Simulation summary

Measurements on GaSe (phase not stated) find a hole mass of 0.5 m_e (density-of-states, approximate value, p-type, Hall constant). Calculations on gamma-GaSe (R3m, No. 160) (+2% biaxial strain in the (0001) plane, other dimensions held) with PBE+D3(BJ) yield a reciprocal of the direction-averaged inverse hole effective mass of 0.149 m₀, a strain-induced change in total energy of 6.293 meV per atom and an average in-plane stress (σ$_{xx}$ + σ$_{yy}$)/2 (tensile > 0) of 2.127 GPa.

With DFT-PBE, we obtain for WC-type MoP (+1.6% uniaxial strain along [11-20], other dimensions held) a density of states N(E) averaged over approximately E$_{F}$ ± 0.2 eV of 0.425 states/eV per atom, a mean magnitude of the group velocity on the Fermi surface of 5.809 10⁵ m/s, a strain-induced change in total energy of 3.656 meV per atom and a tension-positive uniaxial stress of 5.140 GPa.

Calculations on K$_{2}$BiAsSnS$_{6}$ (P3, No. 143) (+3% biaxial strain in the (0001) plane) with DFT-r2SCAN yield a mean atomic volume of 28.4 A^3/atom.

Experiment gives GaN (P63mc) a volume of 11.52 Å³/atom (diffraction). With LAK, we obtain for zinc-blende GaN a mean atomic volume of 11.8 A^3/atom.

Calculations on TiPtSi (F-43m) (+0.5% uniaxial strain along [001]) with DFT-PBE yield a ρ$_{calc}$ of 8.770 g/cm^3, an average distance from each atom to its closest neighbor of 2.554 Å, a minimum first-shell distance around Pt of 2.554 Å, a longest Pt bond length in the first coordination shell of 2.554 Å and an average transverse strain of -0.186 %.

With revTPSS, we obtain for W$_{3}$NbS$_{7}$Se (P3m1, No. 156) a density of states N(E) averaged over approximately E$_{F}$ ± 0.4 eV of 0.206 states/eV per atom.

With DFT-PBEsol, we obtain for B2 RuNb (Pm$\bar{3}$m, No. 221) a density of states N(E) averaged over approximately E$_{F}$ ± 0.2 eV of 1.508 states/eV per atom, a mean magnitude of the group velocity on the Fermi surface of 3.238 10⁵ m/s and an energy per atom referenced to the P4/mmm structure of 24.47 meV per atom.

Calculations on Ca2ZrPtO6 (C2/m) with DFT-PBEsol yield a mean distance between the zirconium site and the 6 closest atoms of 2.097 Å.